Computed values

Task: estimate the DFT-PBEsol result for BaNiO₆SrW (space group F4̄3m).
Answer: max. atomic spin moment ms 1.577 μ_B

Task: estimate the DFT-r2SCAN result for Ca₄Mn₆O₁₃ (space group Fmm2).
Answer: max. atomic spin moment ms 3.490 μ_B

Q: What does DFT-r2SCAN give for KCrS2 (space group R-3m) (-2.4% biaxial strain in the (0001) plane)?
A: The max. atomic spin moment ms is 3.057 μ_B, the strain energy is 10.66 meV/atom and the average of the two in-plane principal stresses (tension taken as positive) is -3.537 GPa.
Experimentally, unstrained KCrS2 (R-3m) has an ordered moment of 3.04 μB (for Cr, powder neutron diffraction).

Q: What does DFT-PBEsol give for Co₃O₈Zn₂ (space group P6₃mc) ((0001) biaxial strain, ε = -0.5%)?
A: The max. atomic spin moment ms is 0.602 μ_B, the strain energy is 0.691 meV/atom and the average of the two in-plane principal stresses (tension taken as positive) is -1.706 GPa.

Q: What does DFT-PBE give for LiCrAsI (space group P3m1)?
A: The max. atomic spin moment ms is 2.903 μ_B.

Q: What does DFT-PBEsol give for 2H-BaMnO₃ (space group P6₃/mmc) (remark: not the ground state)?
A: The max. atomic spin moment ms is 2.686 μ_B.
When it is measured, the ordered moment is 1.31 μB (for Mn, 1.7 K, neutron powder diffraction).

Task: estimate the PBE+U result for CsLi7Fe2O6 (space group C2/m).
Answer: max. atomic spin moment ms 3.650 μ_B

Task: estimate the PBE+U result for Fe₃Ir₄NaO₁₂ (space group Immm).
Answer: max. atomic spin moment ms 3.700 μ_B

Q: What does PBE+U give for LaFe3B4O12 (space group C2)?
A: The max. atomic spin moment ms is 4.360 μ_B.

Task: estimate the PBE0 result for AgMoP₂Se₆ (space group C2).
Answer: max. atomic spin moment ms 2.518 μ_B

Q: What does DFT-r2SCAN give for CoCuLi₂O₃ (space group P4₂/mnm)?
A: The max. atomic spin moment ms is 1.480 μ_B.

Task: estimate the SCAN result for ReSe₃TaTe (space group P3m1) (at 1.5 GPa) (remark: doubtful).
Answer: max. atomic spin moment ms 0.589 μ_B